{"formula": "orthorhombic FeCo₂Ni₅", "sg": "Cmmm", "xc": "r²SCAN", "enthalpy of formation [eV/atom]": -0.04}
{"formula": "CoCu7", "sg": "P2/m", "xc": "EAM (force field)", "remark": "without LO-TO splitting", "top zone-centre optical mode [cm^-1]": 286}
{"formula": "monoclinic Pb₃Ge₅Se₂Te₆", "sg": "Cm", "xc": "HSE06", "theoretical minimum direct band gap [eV]": 0.540}
{"formula": "Heusler VFe₂Al", "case": "-0.5% (001) biaxial strain", "xc": "PBEsol", "lowest optical phonon frequency at Γ (imaginary shown as negative) [cm^-1]": 237.3}
{"formula": "C10H8Br2F2Sb2Ni", "sg": "P-1", "case": "on the lattice of C10H8Br2F2Sb2Pt", "xc": "rVV10", "mean nearest-neighbour distance [Å]": 1.352, "average distance from the Ni site to its 2 nearest neighbors [Å]": 1.845}
{"formula": "trigonal Hf₂Pt₃S₅Se₅", "sg": "P3m1", "xc": "r2SCAN+D3(BJ)", "density [g/cm³]": 7.778, "mean nearest-neighbour distance [Å]": 2.506, "a-axis lattice constant [Å]": 3.650, "c-axis lattice parameter [Å]": 27.71, "average distance from the Hf site to its 6 nearest neighbors [Å]": 2.592}
{"formula": "tetragonal PbS₂", "sg": "P4/nmm", "case": "at the lattice parameters of NpS₂", "xc": "HSE06", "theoretical VBM–CBM gap [eV]": 0.00}
{"formula": "orthorhombic Ca₃LuNP₂", "sg": "Immm", "xc": "r²SCAN", "enthalpy of formation [eV/atom]": -1.45}
{"formula": "orthorhombic N", "sg": "Immm", "case": "under 1.5 GPa", "xc": "LDA", "remark": "doubtful: it relaxed to a cell whose proportions differ from the given one's by over 8%", "electron band mass [m_0]": 1.24}
{"formula": "tetragonal SrVNiAs₂", "sg": "I4̄m2", "xc": "r²SCAN", "vt (polycrystal) [km s⁻¹]": 2.343, "elastic Debye temperature θD [K]": 288.3}
{"formula": "monoclinic HfZr₃Ni₂Ge₂Si₂", "sg": "Cm", "case": "under 2.5 GPa", "xc": "r²SCAN", "volume [Å^3/atom]": 16.0}
{"formula": "KLaSn2O6", "sg": "I-42m", "xc": "optB88-vdW", "theoretical VBM–CBM gap [eV]": 1.52}
{"formula": "tetragonal Mn₂CoAl₃", "sg": "P4/mmm", "case": "-3% (001) biaxial strain", "xc": "r2SCAN-L", "D(E) averaged from about 0.2 eV below to about 0.2 eV above EF [states/eV per atom]": 0.404, "near-EF spin polarization [%]": -18.29, "highest spin magnetic moment among all atomic sites [μ_B]": 2.459}
{"formula": "YPt2Ge2", "sg": "P4/nmm", "case": "at 6 GPa", "xc": "HSE06", "D(E) averaged from about 0.2 eV below to about 0.2 eV above EF [states/eV per atom]": 0.364}
{"formula": "WIr2Co", "sg": "I4/mmm", "case": "spins up-down-up-down", "xc": "PBEsol", "D(E) averaged from about 0.4 eV below to about 0.4 eV above EF [states/eV per atom]": 1.050}
{"formula": "monoclinic CuAgPO₃", "sg": "Pc", "xc": "r²SCAN", "bulk modulus K [GPa]": 33}
{"formula": "orthorhombic HgZnSeTe", "sg": "Pmm2", "xc": "SevenNet-l3i5 (machine-learned potential)", "polycrystalline shear modulus in the Voigt-Reuss-Hill approximation [GPa]": 14.96, "E_Hill [GPa]": 40.09, "polycrystalline Poisson's ratio ν (Hill average)": 0.340, "speed of sound (longitudinal, polycrystalline) [km s⁻¹]": 3.069, "vt (polycrystal) [km s⁻¹]": 1.512, "elastic Debye temperature θD [K]": 162.7}
{"formula": "monoclinic C₆H₁₆ClIN₂Zn", "sg": "C2/c", "case": "under 2 GPa", "xc": "r2SCAN+D4", "volume [Å^3/atom]": 9.4, "measured": "C6H16ClIN2Zn (C2/c) at ambient pressure: volume 10.90 Å³/atom (100 K, diffraction)"}
{"formula": "cubic Re₃Si", "sg": "Pm3̄n", "xc": "OFR2", "theoretical VBM–CBM gap [eV]": 0.00}
{"formula": "O1-NiO₂", "sg": "P3̄m1", "case": "+1.6% axial strain along [11̄00] at fixed cross-section", "xc": "LDA", "remark": "doubtful: it relaxed to a cell whose proportions differ from the given one's by over 8%", "electron band mass [m_0]": 0.73}
{"formula": "tetragonal Nb₂MnPd₉", "sg": "P4/mmm", "xc": "PBEsol", "lowest optical phonon frequency at Γ (imaginary shown as negative) [cm^-1]": 79.63}
{"formula": "tetragonal AmO₂", "sg": "P4₂/mnm", "xc": "r²SCAN", "volume [Å^3/atom]": 14.9, "measured": "AmO2 (Fm-3m): volume 12.95 Å³/atom (diffraction)"}
{"formula": "rhombohedral AlB₄N₂P₃", "sg": "R3m", "xc": "vdW-DF", "remark": "doubtful: it includes the strain energy of another functional's geometry", "enthalpy of formation [eV/atom]": -0.27}
{"formula": "LaZnAl", "sg": "P63mc", "case": "+2.25% shear strain between [11-20] and [1-100]", "xc": "PBEsol", "strain-induced change in total energy [meV atom⁻¹]": 1.503, "shearing stress [GPa]": 0.927}
{"formula": "rhombohedral Cd₂AlIn₃Se₈", "sg": "R3̄m", "xc": "PBEsol", "volume [Å^3/atom]": 25.3}
{"formula": "4H hexagonal Ag", "case": "-2% uniaxial strain parallel to [112̄0]", "xc": "LDA", "volume [Å^3/atom]": 16.0, "measured": "unstrained Ag (P63/mmc): volume 18.04 Å³/atom (diffraction)"}
{"formula": "hexagonal ZnSnSSe", "sg": "P6₃mc", "case": "+1% biaxial strain in (0001), no Poisson relaxation", "xc": "r2SCAN+rVV10", "mean nearest-neighbour distance [Å]": 2.499, "minimum distance from Sn to its nearest neighbors [Å]": 2.628, "maximum first-shell bond length around tin [Å]": 2.805}
{"formula": "hexagonal InAl₃Se₄", "sg": "P6₃mc", "xc": "HSE06+D3(BJ)", "theoretical VBM–CBM gap [eV]": 1.79}
{"formula": "trigonal Ca₂MnI₆", "sg": "P3̄1m", "case": "under 1 GPa", "xc": "LDA", "highest spin magnetic moment among all atomic sites [μ_B]": 4.162, "magnetocrystalline anisotropy energy (MAE, easy axis positive) [meV atom⁻¹]": -0.011, "magneto-crystalline anisotropy energy (MAE) per volume (positive values favour an easy axis) [MJ/m³]": -0.055, "mL (most magnetic element) [μ_B]": 0.042}
{"formula": "tetragonal Sn₂TiO₄", "sg": "P4₂/mbc", "case": "+3% uniaxial strain parallel to [110]", "xc": "PET-OMAD-S (machine-learned potential)", "strain-induced change in total energy [meV atom⁻¹]": 4.208, "longitudinal stress in uniaxial tension (+) or compression (−) [GPa]": 2.875}
{"formula": "orthorhombic CuZnGa₂", "sg": "Cmcm", "xc": "PBEsol", "lowest optical phonon frequency at Γ (imaginary shown as negative) [cm^-1]": 64.45}
{"formula": "tetragonal CS₂", "sg": "P4₂/mnm", "case": "+2.25% biaxial strain in (001), no Poisson relaxation", "xc": "mBEEF", "theoretical VBM–CBM gap [eV]": 3.60}